Calculated properties

DFT (PBEsol) run on ordered AlP0.5As0.5 (R3m), +3% biaxial strain in the (0001) plane finished: mean atomic volume = 22.6 Å^3/atom
DFT (PBE) run on W2AuAl5 (P4/mmm), at 15 GPa finished: mean atomic volume = 14.4 Å^3/atom
DFT (PBE) run on ZrTi2PtSi4 (Pm), -1.5% uniaxial strain along [010] finished: mean atomic volume = 15.6 Å^3/atom
r2SCAN meta-GGA run on aluminum arsenide (AlAs), -2% biaxial strain in the (001) plane finished: mean atomic volume = 22.4 Å^3/atom [experimental value: unstrained AlAs (F-43m): volume 22.67 Å³/atom (diffraction)]